Computed values

With PBEsol, we obtain for the (010) face of orthorhombic NbW in Cmmm, orthorhombic (20.5 Å film) a DOS within ~0.2 eV of E_F of 0.761 states/eV per atom. With r2SCAN+D3(BJ), we obtain for rhombohedral bismuth telluride (Bi2Te3) in R-3m, rhombohedral an electron effective mass of 0.11 m_0. As measured, it has an electron mass of 0.58 m_e (tetradymite, density-of-states). With LDA, we obtain for monoclinic AlGaIn3P5 in Cm, monoclinic a directional harmonic mean hole mass ⟨1/m_h*⟩⁻¹ of 0.381 m_0 and an energy relative to the composition-weighted average of In3Al2P5 and In3Ga2P5 in their Imm2 forms of 0.578 meV atom⁻¹. Calculations on rhombohedral CSeZr2 in R-3m, rhombohedral with PBEsol yield a theoretical energy gap of 0.00 eV. As measured, CSeZr2 (211 MAX phase, hexagonal, P63/mmc) has a band gap of 0 eV (metallic, no gap). Calculations on orthorhombic Al5As2Ga2InN6 in Imm2, orthorhombic with PBEsol yield an energy relative to the composition-weighted average of In3GaN3As and Al3GaN3As in their Amm2 forms of -26.20 meV atom⁻¹. With r2SCAN+rVV10, we obtain for a (11-20)-cut slab of diyttrium carbide (Y2C) (about 7 Å thick) a work function Φ of 2.91 eV. Calculations on the (001) face of β-NOTa (5.2 Å film) with r2SCAN yield a theoretical direct gap E_g,dir of 2.212 eV. Experimentally, bulk NOTa (P21/c) has a smallest direct gap of 2.67 eV (powder, optical). With PBEsol, we obtain for the (100) face of tetragonal C2GeSi3 in I-4m2, tetragonal (4.9 Å film) a mean NN distance of 1.955 Å, a film thickness measured between the outermost atomic centers of 4.654 Å and a separation of the closest pair of atoms of 1.826 Å.